rev-vdW-DF2 run on SbSeI [Pnma] finished: formation energy = -0.32 eV atom⁻¹; vs expt.: formation enthalpy -22.3 kcal/mol (vapour pressure measurement)
PBE0 run on D88 pentatitanium trisilicide finished: bulk modulus B_0 = 159 GPa; vs expt.: bulk modulus 140 GPa (single crystal, Hill average of elastic constants measured by resonance)
PBE+D3 run on Eu3Fe5O12 (europium iron garnet) [Ia-3d, No. 230] finished: magnetic moment per atom = 0.65 Bohr magnetons per atom; vs expt.: saturation moment per atom 0.139 μB (garnet, 0 K)
r²SCAN+D4 run on Cs2CuCl4 (cesium tetrachlorocuprate) [Pnma, No. 62] finished: formation energy = -1.68 eV atom⁻¹
r²SCAN run on ThOS (thorium oxysulfide) [P4/nmm, No. 129] finished: formation energy = -3.36 eV atom⁻¹
revPBE+D3 run on Zr5Ge3 [P63/mcm, No. 193] finished: a-axis lattice constant = 7.979 Å, lattice constant c = 5.516 Å; vs expt.: a = 7.99 Å (Mn5Si3 type, at 31.2% Ge)
GGA-PBE run on sulvanite copper niobium selenide [P-43m, No. 215] finished: formation energy = -0.53 eV atom⁻¹
optB86b-vdW run on antifluorite Be2B [Fm-3m] finished: atomic volume = 8.0 A^3/atom; vs expt.: volume 8.49 Å³/atom (diffraction)